Computed values

ScGaN2 in R-3m / PBE / computed bandgap: 1.5 eV
CuAu-ordered GaAs0.5P0.5 in P-4m2, tetragonal, biaxially strained by +3% in the (001) plane / PBEsol / atomic volume: 22 Å³ per atom
nickel in P63/mmc, hexagonal / MACE-MPA-0 (machine-learned potential) (remark: without LO-TO splitting) / ω_max(Γ): 282 cm^-1
TiVO3 in R3c, on the lattice of TiAlO3 / LDA / average nearest-neighbor distance ⟨dNN⟩: 1.921 Å / mean bond length between the V site and its 6 nearest neighbours: 1.952 Å
Mo5Si3 in P63/mcm / r2SCAN (remark: doubtful: the average over energy may be far from the value at the Fermi level itself, and can even change the other way) / electronic density of states near the Fermi level (within about 0.4 eV): 0.787 states/eV per atom
potassium arsenite in R-3m, rhombohedral / PBE / crystallographic density Dx: 4.113 g/cm³ / average nearest-neighbor distance ⟨dNN⟩: 2.361 Å / lattice parameter a: 3.324 Å / lattice parameter c: 18.48 Å / mean bond length between the As site and its 6 nearest neighbours: 2.243 Å
NiAg2GeO4 in Pmm2, orthorhombic, biaxially strained by -1% in the (001) plane / PBEsol / d_max from O to its first coordination shell: 2.000 Å / out-of-plane strain ε⊥ for the (001) orientation: 1.386 %
CdLiCsF4 in P4/mmm, tetragonal / rVV10 / computed smallest valence-to-conduction band gap at the same k-point: 3.710 eV
Rb2Ag2SiGeO6 in C2 / PBE+D3(BJ) (remark: doubtful: it includes the strain energy of another functional's geometry) / enthalpy of formation: -1.5 eV/atom
SrSc2PbO6 in P4/mmm / PBEsol / atomic volume: 14 Å³ per atom
Ni2Pt in I4/mmm, tetragonal / PBE / net magnetization: 0.6 Bohr magnetons per atom
ordered Mg0.75Cd0.25O in Cm, monoclinic, 2 GPa / LDA / orientationally averaged effective hole mass (harmonic average): 2.133 m₀
α-quartz silica in P3221, trigonal / PBE / atomic volume: 13 Å³ per atom; vs experimental value: volume 12.56 Å³/atom (diffraction)
Ag3Ca3AsP2 in P3, trigonal / PBEsol / atomic volume: 20 Å³ per atom
ordered Si0.5Sn0.5 in F-43m, cubic / PW91 / K0: 59 GPa
ordered Hf0.5Ti0.5B in Pmc21, orthorhombic, biaxially strained by -3% in the (001) plane / LAK / electronic density of states near the Fermi level (within about 0.2 eV): 0.396 states/eV per atom
B20 NiSi in P213, +1% uniaxial strain along [001] / PET-OMat-S (machine-learned potential) / strain energy: 0.341 meV/atom / uniaxial normal stress (compression negative): 0.846 GPa
B4NPAs2 in P-42m / PET-OMat-S (machine-learned potential) / softest optical mode frequency at q = 0 (negative if unstable): 203.6 cm^-1
ordered MoS1.5Se0.5 in Pmm2, orthorhombic, biaxially strained by +3.6% in the (010) plane / PBE+D3(BJ) (remark: doubtful: the gap is so narrow that the bands may be inverted) / average electron effective mass: 0.58 m₀
HfZr3Si2Ge2 in Pm / optB86b-vdW / atomic volume: 18 Å³ per atom
GaAl2N3 in P3m1 / SCAN / atomic volume: 11 Å³ per atom
In2CdSiO6 in P-6m2, hexagonal / LDA / atomic volume: 12 Å³ per atom
Mn3GeO4 in Cm, monoclinic / rev-vdW-DF2 / atomic volume: 12 Å³ per atom
NiPS3, sheet, +1.5% biaxial strain in its plane / LDA (remark: doubtful) / softest optical mode frequency at q = 0 (negative if unstable): 122.3 cm^-1